Computed values

HfZrNiS4 in Cm, (001) biaxial strain, ε = +2%; PBEsol; V/N: 18.9 A^3/atom
Ta2Co in I4/mcm, (001) biaxial strain, ε = -2%; PET-OMAD-S (machine-learned potential); V/N: 14.8 A^3/atom [observed: unstrained Ta2Co (I4/mcm): volume 15.49 Å³/atom (diffraction)]
BaCaZnSb2 in Cmc21; HSE06; computed smallest direct gap: 0.816 eV
CdHg3ZnS5 in R3m; Stillinger-Weber (force field); modulus of rigidity (Hill average): 29.57 GPa; Young's modulus (Voigt–Reuss–Hill average): 78.36 GPa; single-crystal elastic constant C11: 117.9 GPa; single-crystal elastic constant C12: 53.37 GPa; single-crystal elastic constant C13: 51.39 GPa; single-crystal elastic constant C33: 122.6 GPa